When Cs2RbInCl6 (R3) is calculated with r2SCAN+rVV10, the volume is 35 Å³/atom.

We ran DFT-PBE on monoclinic LiB6S3 (C2/m) and found that its volume is 11 Å³/atom.

We ran DFT-r2SCAN on tetragonal KLa2Cl5 (I4/mcm) and found that its volume is 27 Å³/atom.

We ran r2SCAN+rVV10 on orthorhombic Mg3GeS4 (Cmmm) and found that its volume is 18 Å³/atom.

When hexagonal HgWTe2 (P-6m2) is calculated with r2SCAN+D4, the volume is 27 Å³/atom.

We ran DFT-PBE on trigonal Li2SrTe2 (P-3m1) and found that its volume is 29 Å³/atom.

When orthorhombic Pb3Hg2S5 (Cmcm) is calculated with DFT-r2SCAN, the volume is 27 Å³/atom.

We ran DFT-r2SCAN on monoclinic NiRh2Se4 (C2/m) and found that its volume is 18 Å³/atom. In experiments on NiRh2Se4 (C2/m), the volume is 17.74 Å³/atom (diffraction).

When BaFe2OS2 (Pmmn) is calculated with DFT-PBE, the volume is 20 Å³/atom.

We ran r2SCAN+rVV10 on orthorhombic SrLuMgInSe5 (Cmc2_1) and found that its volume is 25 Å³/atom.

When tetragonal Mn2Ni2SnAs (I-42d) is calculated with DFT-r2SCAN, the volume is 16 Å³/atom.

We ran DFT-r2SCAN on orthorhombic SrTiO3 (Ima2) and found that its volume is 12 Å³/atom. In experiments on SrTiO3 (Pm-3m), the volume is 11.85 Å³/atom (diffraction).

When BaYSc2O5 (P4/mmm) is calculated with DFT-PBE, the volume is 14 Å³/atom.

We ran DFT-PBE on tetragonal PbS (I4mm) and found that its volume is 31 Å³/atom. Experiment gives PbS (Fm-3m) a volume of 25.91 Å³/atom (150 K, diffraction).

When CaReO3 (R-3) is calculated with DFT-r2SCAN, the volume is 13 Å³/atom.

We ran DFT-r2SCAN on CdFeO3 (R-3) and found that its volume is 11 Å³/atom.